Task: estimate the HSE06 hybrid DFT result for ordered In0.2Ga0.8Sb in R3m, rhombohedral (at 1.5 GPa).
Answer: calculated smallest valence-to-conduction band gap at the same k-point 0.583 eV

Task: estimate the HSE06 hybrid DFT result for GaAs (gallium arsenide) (+4.5% uniaxial strain along [001]).
Answer: calculated smallest valence-to-conduction band gap at the same k-point 1.074 eV
In experiments on unstrained GaAs (zincblende, F-43m), the band gap is 1.43 eV.

Q: What does SCAN+rVV10 give for 1T-hafnium diselenide in P-3m1, trigonal (at 3 GPa)?
A: The calculated smallest valence-to-conduction band gap at the same k-point is 1.506 eV.
As measured, HfSe2 (1T, P-3m1) at ambient pressure has a smallest direct gap of 2.02 eV (reflectivity).

Task: estimate the HSE06 hybrid DFT result for Sc2GaAlN4 in P4/mmm, tetragonal (-2.4% biaxial strain in the (001) plane).
Answer: calculated smallest valence-to-conduction band gap at the same k-point 1.837 eV, elastic strain energy 17.71 meV atom⁻¹ and mean in-plane stress σ∥ (positive = tensile) -12.41 GPa

Task: estimate the HSE06 hybrid DFT result for Cu2GaAlO4 in P-3m1, trigonal (at 12 GPa).
Answer: calculated smallest valence-to-conduction band gap at the same k-point 3.815 eV

Task: estimate the LC-ωPBE result for delafossite silver aluminate in R-3m, rhombohedral (+1.5% biaxial strain in the (10-10) plane).
Answer: calculated smallest valence-to-conduction band gap at the same k-point 9.093 eV

Q: What does HSE06 hybrid DFT give for Rb3Bi3Te2SSe3 in Cm, monoclinic?
A: The calculated smallest valence-to-conduction band gap at the same k-point is 1.699 eV.

Task: estimate the HSE06 hybrid DFT result for Sr2AlTaO6 in P4/mmm.
Answer: calculated smallest valence-to-conduction band gap at the same k-point 3.024 eV

Q: What does HSE06+D3 give for beta-strontium bromide in Fm-3m, cubic?
A: The calculated smallest valence-to-conduction band gap at the same k-point is 5.646 eV.

Task: estimate the HSE06+D3(BJ) result for ZrSHCl in R3m, rhombohedral (-2.4% uniaxial strain along [1-100]).
Answer: calculated smallest valence-to-conduction band gap at the same k-point 3.015 eV, elastic strain energy 5.507 meV atom⁻¹ and applied uniaxial stress (σ > 0 for tension) -4.627 GPa

Task: estimate the evGW0@r2SCAN result for SnZrF6 in R-3, rhombohedral.
Answer: calculated smallest valence-to-conduction band gap at the same k-point 7.851 eV

Task: estimate the HISS result for Cs3Rb2CuSb2 in R-3m, rhombohedral (+4.5% shear strain between [0001] and [11-20]).
Answer: calculated smallest valence-to-conduction band gap at the same k-point 2.097 eV

Q: What does r2SCAN meta-GGA give for SiTe2 (silicon ditelluride) in I-42d, tetragonal (-0.8% uniaxial strain along [001])?
A: The calculated smallest valence-to-conduction band gap at the same k-point is 1.774 eV.

Task: estimate the DSH+SOC result for Mg4Cd2Te3S3 in P1, triclinic.
Answer: calculated smallest valence-to-conduction band gap at the same k-point 2.929 eV

Q: What does DFT (PBEsol) give for PbS (lead sulfide) in P2_1/m, monoclinic?
A: The calculated smallest valence-to-conduction band gap at the same k-point is 0.523 eV.
When PbS (rocksalt, Fm-3m) is measured, the smallest direct gap is 0.41 eV (300 K).

Task: estimate the r2SCAN0 result for Sr2GeSe3 in P-3m1, trigonal.
Answer: calculated smallest valence-to-conduction band gap at the same k-point 3.081 eV

Q: What does HSE06 hybrid DFT give for ordered HgS0.75Se0.25 in Pmn2_1, orthorhombic?
A: The calculated smallest valence-to-conduction band gap at the same k-point is 0.367 eV.

Q: What does evGW0@r2SCAN give for CuCN (copper(I) cyanide) in P6mm, hexagonal (on the lattice of AuCN)?
A: The calculated smallest valence-to-conduction band gap at the same k-point is 2.872 eV.

Q: What does HLE17 give for BaMg2As2 in Fddd, orthorhombic?
A: The calculated smallest valence-to-conduction band gap at the same k-point is 1.605 eV.

Task: estimate the GW (G0W0 from HSE06) result for Mg3Zn3S4Se2 in P4mm.
Answer: calculated smallest valence-to-conduction band gap at the same k-point 2.252 eV

Task: estimate the HSE06 hybrid DFT result for ordered Ga0.5Al0.5N in Pmmn, orthorhombic (at 4 GPa).
Answer: calculated smallest valence-to-conduction band gap at the same k-point 3.965 eV

Task: estimate the HSE06 hybrid DFT result for BeCd2S3 in P-3m1, trigonal.
Answer: calculated smallest valence-to-conduction band gap at the same k-point 2.014 eV

Q: What does DFT (PBEsol) give for ordered Mg0.4Cd0.6Se in I-4m2, tetragonal?
A: The calculated smallest valence-to-conduction band gap at the same k-point is 1.195 eV.

Task: estimate the HSE06 hybrid DFT result for ZnAs (zinc monoarsenide) in Pbca, orthorhombic.
Answer: calculated smallest valence-to-conduction band gap at the same k-point 1.416 eV